Simulation summary

monoclinic K2ScSbTe3S in Pm, uniaxial [001] strain of +2.4% / HSEsol / computed direct gap Eg,dir 1.944 eV
tetragonal Rb2MgH4 in I4/mmm, cell parameters taken from Cs2MgH4 / GW (G0W0@r2SCAN) / computed direct gap Eg,dir 5.781 eV
tetragonal LiBaP in P4/nmm / HSE06 / computed direct gap Eg,dir 0.856 eV
Fr2NaBiH2F4 in I4/mmm / r2SCANh / computed direct gap Eg,dir 3.388 eV
AgZn2InSe4 in I-42m, on the lattice of AgZn2InS4 / PBEsol / computed direct gap Eg,dir 0.780 eV
Sb2S2Se in R-3m / rVV10 / computed direct gap Eg,dir 0.288 eV; vs measured: Sb2S2Se (alloy, Pnma): band gap 1.42 eV (film, optical transmission)
tetragonal tristrontium aluminate in I4/mmm / optPBE-vdW / computed direct gap Eg,dir 2.438 eV; vs measured: Sr3Al2O6 (Pa-3): band gap 6.3 eV
monoclinic BiSbTe3 in P2/m, at 0.5 gigapascals / rVV10 (remark: doubtful: the gap is so narrow that the bands may be crossed or inverted) / computed direct gap Eg,dir 0.070 eV
HfGeO4 in Pmmm / HSE06 / computed direct gap Eg,dir 2.999 eV
monoclinic ordered Hf0.5Zr0.5S2 in P2/m / rVV10 / computed direct gap Eg,dir 0.933 eV
CdSc2O4 in P-42m / B3LYP / computed direct gap Eg,dir 4.622 eV / polycrystalline shear modulus in the Voigt-Reuss-Hill approximation 27.07 GPa / polycrystalline Young's modulus (Hill) 73.02 GPa / single-crystal elastic constant C11 105.5 GPa / single-crystal elastic constant C12 83.10 GPa / single-crystal elastic constant C13 64.29 GPa
rhombohedral Sc6WO12 in R-3, under +5.4% shear between [1-100] and [0001] / HSE06 / computed direct gap Eg,dir 4.853 eV / strain energy per atom 10.56 meV/atom / σ_shear 5.547 GPa